With PET-OMat-S (machine-learned potential), we obtain for Ru2FePb (space group Fm-3m, cubic) a volume of 15.9 Å³ per atom.
Calculations on TiSnSe4 (space group C2/m, monoclinic) with PBE+D3(BJ) yield a volume of 23.2 Å³ per atom.
With GGA-PBE, we obtain for PbSn4Se5 (space group I4/mmm, tetragonal) a volume of 28.2 Å³ per atom.
Calculations on CuAg2TaS2Te2 (space group Cmm2, orthorhombic) with LDA yield a volume of 25.2 Å³ per atom.
In experiments on SiC (F-43m), the volume is 10.35 Å³/atom (diffraction). With revPBE, we obtain for 3C-SiC (space group F-43m) a volume of 10.5 Å³ per atom.
With PET-MAD-S 1.6 (machine-learned potential), we obtain for TiPtSi2 (space group Pmn21) a volume of 14.3 Å³ per atom.
With MACE-MPA-0 (machine-learned potential), we obtain for CuGaSeTe (space group Cc, monoclinic) a volume of 25.4 Å³ per atom.
Calculations on TaWMo (space group P3m1, trigonal) with MACE-MPA-0 (machine-learned potential) yield a volume of 16.6 Å³ per atom.
Experimentally, BaS3 (P21212) has a volume of 24.16 Å³/atom (diffraction). Calculations on barium trisulfide (space group P-421m, tetragonal) with r²SCAN yield a volume of 25.1 Å³ per atom.
With GGA-PBE, we obtain for HfTi2SnO8 (space group Imm2, orthorhombic) a volume of 11.7 Å³ per atom.
In the lab, MoNi3 (Pmmn) shows a volume of 11.90 Å³/atom (diffraction). With PW91, we obtain for MoNi3 (space group Pmmn) a volume of 11.9 Å³ per atom.
Calculations on TaCrN2 (space group P-6m2, hexagonal) with PET-OMat-S (machine-learned potential) yield a volume of 9.7 Å³ per atom.
Calculations on TaMoCN (space group P-6m2, hexagonal) with PET-OMAD-S (machine-learned potential) yield a volume of 12.1 Å³ per atom.
Calculations on In3GaSe3S (space group Pm, monoclinic) with r2SCAN+rVV10 yield a volume of 27.3 Å³ per atom.
Calculations on AlB5O (space group C2/m) with GGA-PBEsol yield a volume of 8.6 Å³ per atom.
Calculations on Fe3Co (space group Cmmm, orthorhombic) with EAM (force field) yield a volume of 11.5 Å³ per atom.
Calculations on Bi2SSe2 (space group R-3m) with LDA yield a volume of 26.3 Å³ per atom.
Experiment gives BP (F-43m) a volume of 11.77 Å³/atom (diffraction). Calculations on c-boron monophosphide with GGA-PBE yield a volume of 11.8 Å³ per atom.
Calculations on Zn4Se2TeS (space group I-42m, tetragonal) with LDA yield a volume of 22.0 Å³ per atom.
Calculations on TaVP2 (space group Imm2, orthorhombic) with MACE-MPA-0 (machine-learned potential) yield a volume of 14.4 Å³ per atom.
With PET-OMat-S (machine-learned potential), we obtain for Mg2SnZn3S3Se3 (space group P31m, trigonal) a volume of 24.8 Å³ per atom.
In experiments on SbI3 (R-3), the volume is 42.20 Å³/atom (diffraction). With PBE+D3(BJ), we obtain for trigonal antimony(III) iodide a volume of 40.4 Å³ per atom.
With GGA-PBEsol, we obtain for Cd6SeS2Te3 (space group P31m, trigonal) a volume of 29.8 Å³ per atom.
Calculations on Al3In9S14 (space group Pm) with GGA-PBEsol yield a volume of 21.4 Å³ per atom.